DFT results

crystal	symmetry	theory	K0 [GPa]	experiment
alpha-strontium orthophosphate	R-3m	r2SCAN+D3	101	bulk modulus 89.5 GPa (powder, room-temperature synchrotron XRD in multianvil press to 20 GPa)
fluorite cadmium(II) fluoride	Fm-3m	revPBE	82	bulk modulus 105.4 GPa (fluorite, 295 K, adiabatic, ultrasonic pulse)
CaPtO3	Cmcm	PBE+D3	159	-
trippkeite copper(II) metaarsenite	-	r2SCAN0, Reuss's bound, as under hydrostatic pressure	33	-
orthorhombic lanthanum gallium oxide	Pnma	revPBE, under hydrostatic pressure	143	bulk modulus 165 GPa (second-order Birch-Murnaghan fit to published V-P data)
powellite (calcium molybdenum oxide)	-	vdW-DF-cx	81	bulk modulus 81 GPa (powellite, single crystal, 298 K, adiabatic)
tetragonal LuLF	-	AM05	84	bulk modulus 85 GPa (tetragonal I4_1/a, Birch-Murnaghan fit to experimental P-V data)
Mn3O4	I41/amd	AM05, Reuss's bound, as under hydrostatic pressure	120	bulk modulus 134 GPa (tetragonal spinel, powder, high-pressure XRD)
CrOCl	Pmmn	vdW-DF-cx, Reuss's bound, as under hydrostatic pressure	17	bulk modulus 29 GPa (orthorhombic FeOCl-type layered ambient phase, single crystal, single-crystal x-ray diffraction in diamond anvil cell)
K2Ca(CO3)2	R-3m	optB86b-vdW, Reuss's bound, as under hydrostatic pressure	48	bulk modulus 48.8 GPa (single crystal, 298 K, single-crystal synchrotron XRD in helium to 6 GPa)
cubic SrTiO3	Pm-3m	optB88-vdW	179	bulk modulus 174 GPa (cubic perovskite, adiabatic)
NaNO2	Imm2	vdW-DF2	30	bulk modulus 21.9 GPa (single crystal, diamond-anvil single-crystal XRD)
beta-GaS	P63/mmc	r2SCAN meta-GGA	24	bulk modulus 37 GPa
ammonium chloride	P-43m	AM05	23	NH4Cl (solid, Pm-3m): bulk modulus 17.8 GPa (single crystal, 298 K, from single-crystal elastic constants, cubic)
rock-salt niobium(IV) carbide	Fm-3m	revTPSS	313	bulk modulus 311 GPa (NaCl type)
cubic spinel germanium(IV) nitride	-	vdW-DF-cx	229	bulk modulus 254 GPa (room-temperature compression curve)
rutile stannic oxide	P42/mnm	PET-OMAD, Reuss's bound at 300 K, on a structure that the potential relaxed and DFT didn't	171	bulk modulus 218 GPa (rutile, K' assumed 7)
zincochromite (zinc chromite)	-	SCAN	207	bulk modulus 183.1 GPa (spinel)
tantalum metal	Im-3m	rev-vdW-DF2	203	bulk modulus 196.3 GPa
rhombohedral elemental antimony	-	r2SCANh, Reuss's bound, as under hydrostatic pressure	29	bulk modulus 38.3 GPa (298 K)
monoclinic ZrO2	P21/c	PBEsol, Reuss's bound, as under hydrostatic pressure	169	bulk modulus 210 GPa (ZrO2 type, 7-coordinated)
matlockite-type lead bromofluoride	-	SCAN	40	-
Zr3Al	Pm-3m	PBE0	104	-
LaB6	Pm-3m	DFT (PBEsol)	181	bulk modulus 163.2 GPa (single crystal, 300 K, from measured elastic constants, sound velocity)
tetragonal thallium indium selenide	-	optB88-vdW	28	-
beta-brass (CuZn)	-	LAK	120	bulk modulus 116.2 GPa (298 K, adiabatic)
rock-salt RbI	Fm-3m	r2SCAN meta-GGA	11	bulk modulus 10.49 GPa (NaCl structure, ultrasonic)
CeCu2Si2	I4/mmm	vdW-DF3-opt2	119	bulk modulus 112 GPa (powder, synchrotron X-ray equation of state in a diamond-anvil cell)
body-centered orthorhombic beryllium dihydride	-	r2SCAN+D3	30	-
zircon-type holmium orthophosphate	-	revTPSS	146	bulk modulus 152 GPa (zircon, single crystal, 300 K, high-pressure single-crystal XRD)
rhombohedral BFO	R3c	optB86b-vdW	115	bulk modulus 100 GPa (powder, synchrotron XRD in a diamond anvil cell at room temperature)
Cd2SiO4	Fddd	r2SCAN+rVV10	135	bulk modulus 119.5 GPa (thenardite structure, high-pressure structure refinement)